Calculated properties

r²SCAN predicts that monoclinic Nb7Ta2 [C2/m] has a calculated band gap of 0.00 eV.
TM predicts that A15 Mo3Sn ((001)-plane biaxial strain: -2%) has a cell volume per atom of 16.0 Å³/atom.
r²SCAN gives orthorhombic InO7TaY2 [Ama2] an average electron effective mass of 0.58 m0.
SevenNet-0 (machine-learned potential) predicts that trigonal Fe5O3Zr [P31m] (at the lattice parameters of ZrTi5O3) has a frequency of the lowest Γ-point optical mode (negative values denote imaginary frequencies) of 103.6 cm⁻¹.
GGA-PBEsol predicts that orthorhombic Cu2Rb2SSe [Amm2] has a frequency of the lowest Γ-point optical mode (negative values denote imaginary frequencies) of 30.81 cm⁻¹, a one-third of the trace of the high-frequency dielectric tensor of 4.543 and a zero-frequency electronic refractive index (directional average) of 2.131.
PET-OMat-S (machine-learned potential) predicts that tetragonal Ag2CdS4Ti [I-4] has a frequency of the lowest Γ-point optical mode (negative values denote imaginary frequencies) of 33.83 cm⁻¹.
TPSS predicts that tetragonal AlCuNiPd [I-4m2] has a cell volume per atom of 12.6 Å³/atom.
MACE-MPA-0 (machine-learned potential) predicts that rhombohedral CaO6Sc2Sn [R3] (remark: without LO-TO splitting) has a highest phonon wavenumber at q = 0 (without LO–TO splitting) of 620 cm⁻¹.
rVV10 gives monoclinic Te6TiZr2 [C2/m] a B0 of 31 GPa.
GGA-PBEsol gives Rb2ZnSiTe4 [I-42m] a θD^el of 152.3 K.
r²SCAN gives SrMgZnGa2 [I-4m2] (-0.75% biaxial strain in the (110) plane) (remark: without LO-TO splitting) a highest phonon wavenumber at q = 0 (without LO–TO splitting) of 251 cm⁻¹.
GGA-PBEsol predicts that tetragonal MgSe5Zn4 [I-4] has an average electron effective mass of 0.11 m0.
LDA gives trigonal C4Mo2SiTa [P3m1] an average DOS within approximately ±0.2 eV of the Fermi level of 0.127 states/eV per atom.
r²SCAN predicts that triclinic Al3Ba2GaO8 [P1] has a hole effective mass (harmonic mean over directions) of 1.736 m0, a highest Γ-point phonon frequency of the simulation cell of 926.3 cm⁻¹ and a BaAl2O4–BaGa2O4 mixing energy (Ama2 endmembers as reference) of 2.710 meV per atom.
GGA-PBEsol predicts that Ti3Cu4Sn2 [P-62m] (remark: doubtful) has an electrical resistivity at 300 K of 161.7 micro-ohm cm.
WC gives rhombohedral zinc silicon nitride [R-3m] an average electron effective mass of 0.43 m0.
r²SCAN predicts that orthorhombic MnNi [Pmmn] has a calculated band gap of 0.00 eV. In the lab, MnNi (L1_0, P4/mmm) shows a band gap of 0 eV (a metal, no gap).
r²SCAN predicts that orthorhombic Al3AsP2 [Imm2] ((001)-plane biaxial strain: +1.6%) (remark: without LO-TO splitting) has a highest phonon wavenumber at q = 0 (without LO–TO splitting) of 428 cm⁻¹.
OFR2 predicts that FePd [I41/amd] (+1% biaxial strain in the (001) plane) has a magnetic moment per atom of 1.66 Bohr magnetons per atom. Measurements on unstrained Fe0.5Pd0.5 (alloy, Fm-3m) find a saturation moment per atom of 1.604 μB.
GGA-PBEsol gives In3Ga4P6As [R3m] a cell volume per atom of 22.7 Å³/atom.
optB88-vdW predicts that monoclinic As2GeSn [Cm] has a ΔEf of -0.04 eV per atom.
HSE gives CdI2-type palladium ditelluride (under uniaxial strain of -2.25% in the [0001] direction, other dimensions fixed) an average DOS within approximately ±0.2 eV of the Fermi level of 0.392 states/eV per atom, a Fermi-surface average of vF of 7.155 10⁵ m/s, a strain energy of 3.115 meV per atom and a uniaxial stress (tension positive) of -1.922 GPa.
r2SCAN+rVV10 gives trigonal Al3In3P5Sb [P3m1] an average DOS within approximately ±0.4 eV of the Fermi level of 0.067 states/eV per atom.
r2SCAN+SOC predicts that trigonal Cu3Mg2Sb [P-3m1] has an average DOS within approximately ±0.2 eV of the Fermi level of 0.264 states/eV per atom.